Computed values

| formula | symmetry | system | functional | remark | theoretical E_g [eV] | measured |
|---|---|---|---|---|---|---|
| Pb2Nb3Ti3 | No. 155 | cell parameters taken from Ti3Nb3Pt2 | DFT (PBEsol) | - | 0.00 | - |
| Sc2Ba2O5 | No. 55 | at 4 GPa | HSE06 hybrid DFT | - | 4.26 | - |
| ZnTa2O6 | C2 | +1.2% biaxial strain in the (001) plane | HSE06 hybrid DFT | - | 5.37 | unstrained ZnTa2O6 (Pbcn): band gap = 4.36 eV |
| YLaNa2Se4 | No. 10 | - | HSE06 hybrid DFT | - | 2.82 | - |
| TiVSi4 | No. 22 | +3% equibiaxial strain in (001), other strain components zero | r2SCAN meta-GGA | - | 0.00 | - |
| Ag2CdSnTeS2Se | Cm | +2.4% uniaxial strain along [010] | SCAN0 | - | 1.58 | - |
| SbOCl | No. 129 | cell parameters taken from SbOBr | HSE06+D3 | - | 2.78 | - |
| GaAlS2Te | No. 25 | - | HSE06 hybrid DFT | - | 3.20 | - |
| In5B2P5As2 | Imm2 | - | HSE06 hybrid DFT | - | 0.58 | - |
| CuV | No. 221 | cell parameters taken from VRu | rev-vdW-DF2 | - | 0.00 | - |
| CoIr8 | No. 139 | - | DFT-LDA | - | 0.00 | - |
| GaIrSrO6 | No. 149 | - | HSE06 hybrid DFT | doubtful | 0.67 | - |
| Sr2Pd2Ag | Immm | - | HISS | - | 0.00 | - |
| Bi2Te3 | No. 5 | - | HSE06+D3 | - | 0.82 | Bi2Te3 (tetradymite-type, R-3m): band gap = 0.13 eV (300 K) |
| SnCaBaO4 | No. 36 | - | evGW0@r2SCAN | - | 4.74 | - |
| ZnCdMg2S4 | No. 156 | - | r2SCAN meta-GGA | - | 2.47 | - |
| AlSc2BN4 | No. 187 | - | r2SCAN meta-GGA | - | 0.75 | - |
| AuLi3Cl4 | No. 160 | - | WC | - | 1.59 | - |
| Cu2CdTiTe4 | I-42m | - | N12 | - | 0.34 | - |
| Mn2B3 | No. 63 | spin polarization neglected | HSE12s | - | 0.00 | - |
| PtCoIrTi | No. 216 | - | HSE06 hybrid DFT | doubtful | 0.00 | - |
| W2S3Se | R3m | -3.6% biaxial strain in the (0001) plane, other dimensions held | rVV10 | - | 0.76 | - |
| AlZn2NaSe4 | No. 39 | - | DFT-LDA | - | 0.95 | - |
| Au3Co3Fe | No. 8 | - | HSE06 hybrid DFT | - | 0.00 | - |
| AgZrSc4 | No. 123 | +2.4% equibiaxial strain in (001), other strain components zero | mBEEF | - | 0.00 | - |
| TaNiGe | P4/nmm | - | r2SCAN meta-GGA | - | 0.00 | - |
| MgZn4SSe4 | R3m | - | DFT (PBEsol) | - | 1.39 | - |
| Zn10Au3RhMg2 | No. 8 | - | HSE06 hybrid DFT | - | 0.00 | - |
| OsCr8 | No. 139 | - | GAM | - | 0.00 | - |
| PtCuNi | P3m1 | - | HSE06 hybrid DFT | - | 0.00 | - |
| W5VN6 | P3m1 | - | HSE06 hybrid DFT | - | 0.00 | - |
| gamma-glycine (C2H5NO2) | - | - | rVV10 | - | 4.85 | optical gap = 4.86 eV (UV-vis transmission) |